compound; space group; case; functional; remark; result; experiment
monoclinic Nb₈Co₄SnSb₃ (niobium cobalt tin antimonide); #8; -; HSE06 hybrid DFT; doubtful: it includes the strain energy of another functional's geometry; E_form 0.0 eV atom⁻¹; -
orthorhombic Br1 Cl3 Cs1 Fr3; #38; -; DFT (PBEsol); -; E_form -1.9 eV atom⁻¹; -
trigonal Mo1 Se4 Te2 W2; #156; -; PET-OMat-S (machine-learned potential); doubtful: it includes the strain energy of another functional's geometry; E_form -0.4 eV atom⁻¹; -
orthorhombic Cr-Co compound CrCo₅; #65; -; DFT (PBEsol); doubtful; "electronic density of states near the Fermi level (within about 0.2 eV) 1.327 states/eV per atom; electron spin polarization in an energy window around EF -37.89 %; maximum atom-resolved spin moment 1.475 μB"; -
tetragonal Ba₂CdN₂ (barium cadmium nitride); #139; lattice parameters set to Ba₂ZnN₂ values; optB88-vdW; doubtful: the gap is so narrow that the bands may be crossed or inverted; calculated minimum vertical band gap 0.174 eV; -
rhombohedral ordered Hf₀.₇₅Ti₀.₂₅Fe₂; #160; -; r2SCAN meta-GGA; doubtful; volume 14 A^3/atom; -
hexagonal Ge2 Pt1 Ti6; #189; lattice parameters set to Ti₆Ge₂Si values; r2SCAN meta-GGA; -; "mean NN distance 2.599 Å; mean Pt-site bond distance (CN = 9) 2.628 Å"; -
orthorhombic Mn-Fe-Pd-Pt compound MnFe₄PdPt₂; #47; -; OFR2; doubtful: it includes the strain energy of another functional's geometry; E_form -0.1 eV atom⁻¹; -
hexagonal TlYbSe₂ (thallium ytterbium selenide); #194; -; PET-OMat-S (machine-learned potential); -; "elastic stiffness coefficient c44 20.22 GPa; Hill-averaged Poisson ratio 0.266; polycrystalline P-wave velocity 2.983 km/s; S-wave velocity of the polycrystalline material 1.683 km/s; elastic Debye temperature θD 182.1 K"; -
hexagonal Gd₂O₂S; #164; +2.25% (11-20) biaxial strain, out-of-plane dimension fixed; HSE03; -; maximum atom-resolved spin moment 6.850 μB; unstrained Gd2O2S (P-3m1): ordered moment = 6.78 μB (powder, for Gd, 1.8 K, magnetisation plateau above 12 T)
4Ha-NbSe₂; -; -; r²SCAN+D3(BJ); -; "lattice constant a 3.460 Å; c 25.31 Å; crystal density 6.351 g/cm³; mean NN distance 2.596 Å"; a = 3.449, c = 25.19 Å (layered hexagonal), density = 6.28 g/cm³ (layered hexagonal)
La3Pb7; Cmmm; -; r2SCAN meta-GGA; -; elastic Debye temperature θD 170.5 K; -